compound & symmetry & system & method & result & experimental value \\
\hline
GeSi2O6 & C2 & temperature: 300 & HSE06 & κ_L along the highest-κ_L direction (BTE, HSE06, 300 K) 7.07 W m-1 K-1; HSE06-BTE average κ_lat at room temperature with no isotope scattering 5.25 W m-1 K-1; relative weight of the four-phonon channel in the scattering of phonons that carry heat, from HSE06-based Boltzmann transport at room temperature 30.9 %; phonon MFP at 50% of cumulative κ_L at room temperature from the HSE06 Boltzmann transport equation 13.7 nm; lattice thermal conductivity κ_a at room temperature (Boltzmann transport, HSE06 hybrid functional) 3.93 W m-1 K-1; lattice thermal conductivity κ_b at room temperature from HSE06 BTE calculations 4.67 W m-1 K-1 & - \\
ZnRaOS & Cmcm & - & HSE06 & κ_L along the highest-κ_L direction (BTE, HSE06, 300 K) 3.64 W m-1 K-1 & - \\
witherite (barium carbonate) & Pnma & temperature: 300 & HSE06 & κ_L along the highest-κ_L direction (BTE, HSE06, 300 K) 2.10 W m-1 K-1; HSE06-BTE average κ_lat at room temperature with no isotope scattering 2.06 W m-1 K-1; relative weight of the four-phonon channel in the scattering of phonons that carry heat, from HSE06-based Boltzmann transport at room temperature 16.5 %; phonon MFP at 50% of cumulative κ_L at room temperature from the HSE06 Boltzmann transport equation 11.6 nm; lattice thermal conductivity κ_a at room temperature (Boltzmann transport, HSE06 hybrid functional) 1.97 W m-1 K-1; lattice thermal conductivity κ_b at room temperature from HSE06 BTE calculations 2.09 W m-1 K-1 & thermal conductivity = 2.3 W/(m K) (polycrystal, 99% dense, 308 K, steady state) \\
orthorhombic TiY2O5 & - & temperature: 300, grain: 1 & HSE06 & κ_L along the highest-κ_L direction (BTE, HSE06, 300 K) 9.78 W m-1 K-1; HSE06-BTE average κ_lat at room temperature with no isotope scattering 7.29 W m-1 K-1; relative weight of the four-phonon channel in the scattering of phonons that carry heat, from HSE06-based Boltzmann transport at room temperature 2.7 %; phonon MFP at 50% of cumulative κ_L at room temperature from the HSE06 Boltzmann transport equation 53.9 nm; lattice thermal conductivity κ_a at room temperature (Boltzmann transport, HSE06 hybrid functional) 5.78 W m-1 K-1; lattice thermal conductivity κ_b at room temperature from HSE06 BTE calculations 9.78 W m-1 K-1 & - \\